Calculated properties

formula & symmetry & system & expt. & method & remark & result \\
\hline
orthorhombic ZnLaCd$_{4}$ & Pmma, #51 & - & - & r²SCAN & - & density of states N(E) averaged over approximately E$_{F}$ ± 0.4 eV 0.357 states/eV per atom \\
Zr2GeC MAX phase & P63/mmc & - & - & MS2 & - & calculated bandgap energy 0.0 eV \\
orthorhombic MgSr$_{2}$BaTe$_{4}$ & Imma, #74 & - & - & LDA & - & calculated bandgap energy 1.2 eV \\
cubic thallium manganese fluoride & Pm$\bar{3}$m, #221 & -2% axial strain in the [001] direction & unstrained TlMnF3 (Pm-3m): ordered moment 4.9 μB (for Mn, neutron powder diffraction) & B3PW91 & - & maximum local spin moment 4.601 μ_B \\
hexagonal Zn$_{3}$S$_{2}$Se & P6$_{3}$mc, #186 & pressure: 2 GPa & - & G0W0+BSE & - & reflectance at 589 nm 19.57 %; RI at 589 nm 2.587 \\
tetragonal Au$_{4}$AgSc$_{5}$ & P4/mmm, #123 & - & - & WC & doubtful & density of states N(E) averaged over approximately E$_{F}$ ± 0.2 eV 0.828 states/eV per atom \\
Nb-Mo-Ag-Al compound NbMoAgAl₅ & Pmm2, no. 25 & - & - & GGA-PBEsol & - & calculated bandgap energy 0.0 eV \\
monoclinic Mo$_{2}$NiSi$_{2}$ & C2/m, #12 & -1% axial strain in the [001] direction & - & GGA-PBEsol & - & mean atomic volume 13 Å³ per atom \\
LaOs2Zn2C & P4/mmm & - & - & r²SCAN+rVV10 & - & density of states N(E) averaged over approximately E$_{F}$ ± 0.2 eV 0.525 states/eV per atom \\
monoclinic NbTaY$_{2}$O$_{8}$ & P2, #3 & - & - & mBJ & - & hole effective mass (harmonic mean over directions) 2.165 m_e; median of the energy distribution of optical transitions 9.415 eV \\
trigonal Al$_{3}$Ga$_{5}$Se$_{7}$S & P3m1, #156 & pressure: 2 GPa & - & HSE06+D3 & - & mean atomic volume 23 Å³ per atom \\
cubic VBaSe$_{3}$ & Pm$\bar{3}$m, #221 & - & - & r²SCAN & - & heat of formation -1.3 eV atom⁻¹ \\